Calculated properties

MgGeZnSe3 [P3m1], pressurized to 1 GPa by r2SCAN -> V/N 20.3 A^3/atom
CdInSbTe [R3m] by LDA -> V/N 33.0 A^3/atom
Sn2TiO4 [P42/mbc], (001) plane strained biaxially by +1.5% by PET-OMat-S (machine-learned potential) -> V/N 16.4 A^3/atom
Rh2O3(II)-type Fe2O3, +1% uniaxial strain parallel to [100] by rigid-ion Morse (force field) -> V/N 9.3 A^3/atom [experiment: unstrained Fe2O3 (R-3c): volume = 10.06 Å³/atom (diffraction)]
Ga3Al2N3P2 [Cm] by r2SCAN -> V/N 14.2 A^3/atom
ZnCd2HgS4 [I-42m] by PBEsol -> V/N 23.4 A^3/atom
LaPtAlO6 [P312] by PBEsol -> V/N 12.8 A^3/atom
Y2Ga4ScAlN8 [Amm2], -3% uniaxial strain parallel to [001] by r2SCAN -> V/N 13.0 A^3/atom